According to GGA-PBEsol, wolframite InNbO4 has a formation energy of -2.4 eV per atom.
Experiment gives Mn5Al8 (R3m) a formation enthalpy of -40.8 kcal/mol (298 K). According to GGA-PBEsol, gamma2-Mn5Al8 in #160 has a formation energy of -0.2 eV per atom.
At the LDA level, HfZrTiSnS8 in P2/m (remark: doubtful: it includes the strain energy of another functional's geometry) shows a formation energy of -1.3 eV per atom.
At the r²SCAN level, TiV3Ru2Si4 in Amm2 shows a formation energy of -0.6 eV per atom.
At the r²SCAN+SOC level, Y2Si3Ge3 in C2/m (remark: doubtful: it includes the strain energy of another functional's geometry) shows a formation energy of -0.4 eV per atom.
At the rSCAN level, Ta2VMn3 in #194 (remark: doubtful: it includes the strain energy of another functional's geometry) shows a formation energy of -0.1 eV per atom.
According to optB88-vdW, Zr8Si in #139 (remark: doubtful: it includes the strain energy of another functional's geometry) has a formation energy of -0.1 eV per atom.
According to HSE06, ZrNbNiP in #11 (remark: doubtful: it includes the strain energy of another functional's geometry) has a formation energy of -1.0 eV per atom.
When RuGa2 (Fddd) is measured, the formation enthalpy is -123 kJ/mol (powder, high-temperature direct synthesis calorimetry). According to r²SCAN, RuGa2 in #70 has a formation energy of -0.4 eV per atom.
According to HSE06, Mg2GaGe in #11 (remark: doubtful: it includes the strain energy of another functional's geometry) has a formation energy of -0.2 eV per atom.
At the LDA level, YAlGeO5 in #55 (remark: doubtful: it includes the strain energy of another functional's geometry) shows a formation energy of -3.1 eV per atom.
At the GGA-PBEsol level, ordered Hg0.5Zn0.5Se in #122 shows a formation energy of -0.4 eV per atom.